Simulation summary

triclinic Li$_7$Al (P$\bar{1}$) (on the lattice of Ag7Al) was studied in DFT (PBEsol), where its density of electronic states g(E) within roughly 0.2 eV on either side of the Fermi level equals 0.379 states/eV per atom. tetragonal CoPt$_3$Ni$_4$ (P4/mmm) was studied in MS-PBEl, where its net magnetic moment μ equals 0.8 μ_B/atom. Within DFT (r2SCAN), rhombohedral CdZrO$_3$ (R$\bar{3}$) is found to have a calculated energy gap of 3.8 eV. Within rev-vdW-DF2, SnO (I4/m) (+2.4% biaxial strain in the (100) plane) is found to have a direction-averaged hole mass m$_h$ (harmonic mean) of 1.109 m0, a strain-induced change in total energy of 3.097 meV atom⁻¹ and a ⟨σ$_∥$⟩ (tension positive) of 1.012 GPa. C38-type MnAlGe (+1% uniaxial strain along [100], other dimensions held) was studied in DFT (LDA), where its density of electronic states g(E) within roughly 0.2 eV on either side of the Fermi level equals 0.618 states/eV per atom, its spin polarisation near the Fermi level equals -18.81 % and its maximum atom-resolved spin moment equals 2.144 Bohr magnetons. Experiment gives unstrained MnAlGe (P4/nmm) an ordered moment of 1.4 μB (powder, for Mn, neutron diffraction). tetragonal YScAl$_2$N$_4$ (I$\bar{4}$m2) was studied in DFT (r2SCAN) (remark: doubtful), where its conduction-band effective mass equals 0.43 m0. Within HSE06+D3(BJ), triclinic C$_{18}$H$_{10}$F$_2$N$_2$O$_4$ (P$\bar{1}$) (at 3 GPa) is found to have a density of electronic states g(E) within roughly 0.4 eV on either side of the Fermi level of 0.057 states/eV per atom. monoclinic W$_3$Mo$_2$Ru$_3$ (Pm) (at 20 GPa) was studied in DFT (PBEsol), where its volume equals 14 Å³/atom. Within DFT (PBEsol), monoclinic SnWO$_5$ (C2) is found to have a volume of 12 Å³/atom. Within PET-OMAD-S (machine-learned potential), orthorhombic K$_4$AuI$_2$Cl (Imma) is found to have a modulus of rigidity (Hill average) of 6.35 GPa, an isotropic Young's modulus in the Voigt–Reuss–Hill (VRH) scheme of 16.60 GPa, a maximum phonon frequency at Γ (simulation cell) of 134.9 cm^-1, a ΔE relative to the P$\bar{1}$ configuration of -6.432 meV atom⁻¹, a Poisson's ratio from the Hill-averaged bulk and shear moduli of 0.307 and a longitudinal wave velocity of the polycrystalline aggregate of 2.552 km/s. MgHg5S2Te4 (P3m1) was studied in PET-MAD-S 1.6+D3(BJ) (machine-learned potential), where its volume equals 31 Å³/atom. Within DFT (LDA), trigonal HfZrVS$_6$ (P312) is found to have a calculated energy gap of 0.0 eV. Within DFT (PBEsol), BaSrCaRuO6 (F-43m) (remark: not the ground state) is found to have a volume of 14 Å³/atom. rhombohedral Sn$_3$NO$_4$F$_3$ (R3) was studied in SCAN+rVV10, where its calculated minimum direct energy gap equals 2.151 eV. hexagonal NbMnAl (P6$_3$/mmc) (on the lattice of NbMnGa) was studied in HISS, where its calculated energy gap equals 0.0 eV. Within DFT (PBEsol), W7Co6 (R-3m) (-1.2% biaxial strain in the (10-10) plane) is found to have a density of electronic states g(E) within roughly 0.4 eV on either side of the Fermi level of 0.869 states/eV per atom, a strain-induced change in total energy of 5.612 meV atom⁻¹ and a ⟨σ$_∥$⟩ (tension positive) of -6.502 GPa. Within r²SCAN-L, monoclinic Zr$_3$Ru$_2$Si$_4$ (C2/m) is found to have a volume of 16 Å³/atom. BaCuTiH6 (F-43m) (+1% uniaxial strain along [111], other dimensions held) was studied in PET-OMat-S (machine-learned potential), where its strain-induced change in total energy equals 0.376 meV atom⁻¹ and its applied uniaxial stress (σ > 0 for tension) equals 0.940 GPa. Within HISS, trigonal La$_6$Mn$_2$InGaS$_{14}$ (P3) (spins ferromagnetic) is found to have a calculated energy gap of 3.3 eV. Within DFT (LDA), monoclinic Sn$_3$Si$_3$N$_8$ (C2) (+1.5% uniaxial strain along [001], other dimensions held) is found to have a calculated minimum direct energy gap of 1.586 eV. Within DFT (PBEsol), Al3As2Sb (P31m) is found to have a volume of 25 Å³/atom. tetragonal BSb (P4$_2$/mnm) (+1.2% shear strain between [110] and [001]) was studied in PBEsol+D3(BJ), where its conduction-band effective mass equals 0.35 m0. Within DFT (r2SCAN), Nb2MnFeIr2Al2 (P-4m2) is found to have a volume of 14 Å³/atom. Ca2Ir2Al7Cd (P2/m) was studied in PET-MAD-S 1.6 (machine-learned potential), where its volume equals 19 Å³/atom. monoclinic PbSO$_3$ (P2$_1$/m) was studied in LAK, where its volume equals 15 Å³/atom. Measurements on PbSO3 (P21/m) find a volume of 14.77 Å³/atom (diffraction). monoclinic C$_{12}$H$_{10}$Se$_2$ (P2$_1$/c) was studied in HSE06+D3, where its density ρ equals 1.799 g/cc, its average distance from each atom to its closest neighbor equals 1.211 Å, its lattice parameter along the a axis equals 9.798 Å, its unit-cell edge length b equals 5.703 Å, its cell parameter along the c axis equals 12.89 Å and its ∠(a, c) of the conventional cell equals 126.9 degrees. trigonal W$_2$Mo$_2$CrN$_5$ (P3m1) (at 10 GPa) was studied in DFT (PBEsol), where its density of electronic states g(E) within roughly 0.4 eV on either side of the Fermi level equals 0.601 states/eV per atom. NbZn2In (P4/mmm) (on the lattice of NbZn2Al) was studied in DFT (PBEsol), where its calculated energy gap equals 0.0 eV. Within PBEsol+DMFT, V3PtN (Pm-3m) is found to have a largest long-lived d-shell local moment in the paramagnetic state of 0.373 Bohr magnetons, an instantaneous d-shell moment (maximum over sites) of 1.880 Bohr magnetons and a quasiparticle mass enhancement of 1.495. Within GFN1-xTB (tight binding), tetragonal MoCu$_8$ (I4/mmm) (remark: without LO-TO splitting) is found to have a highest Γ-point phonon frequency of 133 cm^-1. rhombohedral ZnAlSbSe (R3m) was studied in MACE-MPA-0 (machine-learned potential), where its bulk modulus equals 49 GPa. Within DFT (r2SCAN), orthorhombic Ti$_3$Mo$_5$ (Imm2) is found to have a density of electronic states g(E) within roughly 0.2 eV on either side of the Fermi level of 1.085 states/eV per atom.